formula  symmetry  case  functional  remark  volume per atom [Å³/atom]  experiment
trigonal Si₂GeC  P3m1  -  r2SCAN+SOC  -  15.2  -
tetragonal ordered Sn₀.₀₆₂₅Si₀.₄₃₇₅Ge₀.₅  P4̄m2  -  PET-OMat-S (machine-learned potential)  -  22.8  -
trigonal ordered Ge₀.₂₅Si₀.₇₅O₂  P3  -  DFT-LDA  -  16.0  -
orthorhombic Ga₂AlNP₂  Imm2  -  GGA-PBE  -  17.1  -
hexagonal CaMg₁₄Nb  P6̄m2  biaxially strained by -0.8% in the (0001) plane  r2SCAN+D3(BJ)  -  22.1  -
trigonal carborundum  P3m1  -  GFN1-xTB (tight binding)  -  11.3  SiC (R3m): volume 10.36 Å³/atom (diffraction)
tetragonal ordered PbS₀.₅Se₀.₅  P4̄m2  -  GGA-PBEsol  -  36.9  -
tetragonal Ba₂TiNbO₆  P4/mmm  -2% strain applied along the [100] axis  GGA-PBE  -  13.5  -
hexagonal AgZn₃B  P6/mmm  P = 6 GPa  MACE-MPA-0 (machine-learned potential)  -  13.4  -
tetragonal Fe₆CoPt  P4/mmm  -2.4% strain applied along the [110] axis  SevenNet-l3i5 (machine-learned potential)  -  12.1  -
hexagonal Nb₂NiCo₃  P6₃/mmc  -  GGA-PBEsol  -  12.3  -
theta-TaN  P-6m2  -  r²SCAN  -  10.8  volume 10.78 Å³/atom (diffraction)
orthorhombic strontium dichloride  Pnnm  -  GGA-PBEsol  -  32.5  SrCl2 (Fm-3m): volume 28.30 Å³/atom (diffraction)
KGaHg2  F-43m  -  PET-MAD-S 1.6 (machine-learned potential)  -  26.1  -
orthorhombic MgScYO₄  Aem2  P = 3 GPa  r²SCAN  -  11.5  -
cubic ordered Sn₀.₁₂₅Si₀.₈₇₅  P4̄3m  -  GGA-PBEsol  -  21.6  -
LiCuBr2  P-4m2  +0.75% biaxial strain in the (001) plane  PBE+D3  doubtful: it relaxed to a cell whose proportions differ from the given one's by over 8%  21.9  -
rutile-type tantalum(IV) oxide  -  -  GGA-PBE  -  12.0  TaO2 (I41/a): volume 11.31 Å³/atom (diffraction)
trigonal TiCo₂Al₃  P3̄m1  -  MACE-MPA-0 (machine-learned potential)  -  13.7  -
trigonal Ba₂MgCl₆  P3̄m1  -  PET-MAD-S 1.6 (machine-learned potential)  -  29.0  -
orthorhombic boron nitride  Fmm2  -1% strain applied along the [010] axis  GFN1-xTB (tight binding)  -  9.2  unstrained BN (F-43m): volume 5.91 Å³/atom (diffraction)
tetragonal BaSrBiCl  P4/mmm  -  r²SCAN  -  38.4  -
orthorhombic ordered Si₀.₂₅Ge₀.₇₅O₂  Immm  -  PET-OMat-S (machine-learned potential)  -  9.3  -
rhombohedral Sc₆AlN₇  R3̄m  -  GGA-PBE  -  11.1  -